First-principles data

crystal, symmetry, case, functional, remark, volume [Å³/atom], experiment
Au, Fm-3m, -1.6% uniaxial strain along [001], PBE, -, 18.2, "unstrained Au (Fm-3m): volume 16.88 Å³/atom (293 K, diffraction)"
La₃Sc₂N₅, "C2/m, #12", at 6 GPa, MACE-MPA-0+D3(BJ) (machine-learned potential), -, 14.6, -
Sn₄S₅Se₃, "Cm, #8", -, PBE+D3(BJ), -, 23.7, -
SnSi₃O₈, "C2/m, #12", -1% biaxial strain in the (010) plane, rigid-ion Morse (force field), -, 9.1, -
Hf₂ZrNbN₄, "P2/m, #10", -1.2% biaxial strain in the (001) plane, SevenNet-0 (machine-learned potential), -, 11.6, -
Fe2P-type Pd₂Ge, -, +3% biaxial strain in the (0001) plane, PBEsol, -, 14.7, -
Ti₅NbC₃N₃, "P3m1, #156", -, PBE, -, 10.1, -
Fe6CoMnNi2, P4mm, -, MACE-MPA-0 (machine-learned potential), -, 11.5, -
TaMo₃, "Pm3̄m, #221", -, r2SCAN, -, 16.6, -
HfZrTi₂O₈, "Pm, #6", -0.8% biaxial strain in the (001) plane, PBE, -, 19.1, -
MnFePtCo9, P3m1, -, PBEsol, -, 11.0, -
GeSi₂O₆, "C2/c, #15", -, r2SCAN, -, 10.9, -
CdMgSSe, P3m1, -, PBEsol, -, 25.3, -
AlBP₂, "Amm2, #38", -, r2SCAN+rVV10, doubtful: it relaxed to a cell whose proportions differ from the given one's by over 8%, 19.9, -
PbAl₂ZrO₆, "P4/mmm, #123", -, PBE, -, 10.5, -
Au6GaAlF12, R-3m, -, MACE-MPA-0 (machine-learned potential), -, 15.3, -
Ge2SbAsTe5, P3m1, +0.75% biaxial strain in the (0001) plane, rev-vdW-DF2, -, 29.1, -
Fe₃Co₂Pt, "P3̄m1, #164", -, PBE, -, 12.5, -
B19 WIr, "Pmma, #51", -, LDA, -, 14.5, volume 14.78 Å³/atom (diffraction)
violarite (FeNi₂S₄), "Fd3̄m, #227", -, CHGNet 0.3.0 (machine-learned potential), -, 14.7, volume 15.14 Å³/atom (diffraction)
Ag₂Ni₃Sn₂, "Cm, #8", -1.5% biaxial strain in the (010) plane, PBEsol, -, 16.0, -
La₅Co₃Al₂, "I2₁3, #199", -, PBE, -, 23.5, -
BaTl₂, "P6₃/mmc, #194", -, RPBE, -, 38.1, -
CdInGaO4, Imma, -2.25% biaxial strain in the (100) plane, SevenNet-0 (machine-learned potential), -, 12.9, -
ZrSiC₂, "P3m1, #156", -, PET-OMat-S (machine-learned potential), -, 13.5, -
D0a TaNi₃, -, -, PBEsol, -, 11.9, volume 12.34 Å³/atom (diffraction)
KPdIn, "F4̄3m, #216", at 1.5 GPa, PBE, -, 27.7, -
AsB₃O₆, "C2, #5", +2% uniaxial strain along [001], r2SCAN, -, 10.9, -
Cs₂AgYBr₆, "Fm3̄m, #225", -, PBEsol, -, 34.1, -
ScCu₂InO₄, "P3̄m1, #164", -, MACE-MPA-0 (machine-learned potential), -, 13.7, -
GaAs (gallium(III) arsenide), "P6₃/mmc, #194", -, GFN1-xTB (tight binding), -, 19.8, GaAs (F-43m): volume 22.59 Å³/atom (diffraction)
HfVN2, P4/mmm, spins alternating (001) planes, PBEsol, -, 10.2, -